SrHgO2 (R-3m) / HSE06@PBE / theoretical bandgap: 3.95 eV
half-Heusler HfPdSn / HSE06 hybrid DFT / theoretical bandgap: 0.63 eV
trigonal AlBPSb (#156), in the unit cell of GaBPSb / LAK / theoretical smallest direct gap: 1.557 eV
rhombohedral CsLuS2 (#166) / DFT (PBE) / direction-averaged hole mass m_h (harmonic mean): 0.520 m₀
trigonal ZrNbN (#156), in the unit cell of ZrWN / DFT (PBEsol) / room-temperature resistivity: 32.8 micro-ohm cm
rocksalt BaTe (#225), -2% equibiaxial strain in (110) / WC / theoretical bandgap: 1.36 eV
L10 AuCu, 9 GPa / DFT (PBEsol) / V/N: 13.6 A^3/atom; vs expt.: AuCu (P4/mmm) at ambient pressure: volume = 14.39 Å³/atom (diffraction)
rhombohedral CaCN2 (#166), +0.8% equibiaxial strain in (0001) / GLLB-SC / direction-averaged hole mass m_h (harmonic mean): 1.480 m₀